[GGA-PBE] KI [Fm3̄m, #225]: theoretical Eg (direct) = 3.876 eV [observed: optical gap = 5.8 eV (lowest absorption peak)]
[r²SCAN] TiPbO₃ [P4mm, #99], at a pressure of 12 GPa: theoretical Eg (direct) = 1.963 eV
[GW (G₀W₀@PBE)] cubic TaKO₃, -2% biaxial strain parallel to (001): theoretical Eg (direct) = 4.162 eV [observed: unstrained TaKO3 (Pm-3m): smallest direct gap = 4.35 eV (single crystal, spectroscopic ellipsometry)]
[DFT-LDA] NaSbF₆ [Fm3̄m, #225]: theoretical Eg (direct) = 4.584 eV
[PBE0@PBE] antiperovskite AuRb₃O [Pm3̄m, #221]: theoretical Eg (direct) = 2.206 eV
[r²SCAN] MgO: theoretical Eg (direct) = 5.548 eV [observed: band gap = 7.7 eV (direct, optical)]
[HSE06@PBE] rock-salt BaS [Fm3̄m, #225]: theoretical Eg (direct) = 3.159 eV [observed: smallest direct gap = 3.94 eV (NaCl structure, 2 K, at X)]
[HSE] T2-Al₂MgC₂: theoretical Eg (direct) = 3.935 eV
[r2SCAN+rVV10] half-Heusler ZnLiN: theoretical Eg (direct) = 1.072 eV [observed: band gap = 1.98 eV (photoacoustic spectroscopy)]
[MS2] c-BAs: theoretical Eg (direct) = 3.918 eV [observed: smallest direct gap = 4.12 eV (298 K, ellipsometry)]
[DFT-LDA] antifluorite Na₂Te: theoretical Eg (direct) = 1.901 eV
[DFT-LDA] LiI [Fm3̄m, #225], -1.5% biaxial strain parallel to (001): theoretical Eg (direct) = 4.527 eV [observed: unstrained LiI (Fm-3m): band gap = 5.9 eV]
[GW (G₀W₀@PBE)] zinc-blende AlP [F-43m]: theoretical Eg (direct) = 4.135 eV [observed: smallest direct gap = 3.62 eV (zincblende, 298 K)]
[DFT-LDA] delafossite InCuO₂, at a pressure of 1.5 GPa: theoretical Eg (direct) = 0.780 eV
[GGA-PBEsol] ZnO, +1% biaxial strain parallel to (0001): theoretical Eg (direct) = 0.733 eV [observed: unstrained ZnO (P63mc): band gap = 3.37 eV (300 K)]
[GGA-PBEsol] GaInN₂ [R3̄m, #166], uniaxially strained by +2% along [0001]: theoretical Eg (direct) = 0.518 eV [observed: In0.5Ga0.5N (alloy, wurtzite, P63mc): band gap = 1.75 eV (film, 295 K, optical absorption)]
[revPBE] PtRb₂C₂ [P3̄m1, #164]: theoretical Eg (direct) = 1.113 eV
[r²SCAN] LaSCl [P4/nmm, #129]: theoretical Eg (direct) = 3.278 eV
[HSE] rock-salt AgBr, at a pressure of 4 GPa: theoretical Eg (direct) = 4.065 eV [observed: AgBr (phase not stated) at ambient pressure: smallest direct gap = 4.44 eV (4.2 K, exciton peak plus binding energy, optical absorption)]
[HSE06@PBE] ZnMgSe₂ [P3m1, #156]: theoretical Eg (direct) = 2.642 eV
[PBE0@PBE] AlGaN₂ [P4/mmm, #123], uniaxially strained by +1.5% along [110]: theoretical Eg (direct) = 3.932 eV
[MS2] In₂MgS₄ [Fd3̄m, #227]: theoretical Eg (direct) = 2.259 eV
[HSE06@PBE] AlGaSb₂ [P3m1, #156]: theoretical Eg (direct) = 0.729 eV
[PBEsol+D3(BJ)] Al2PSb [P-4m2], -1.2% uniaxial strain along [110]: theoretical Eg (direct) = 0.499 eV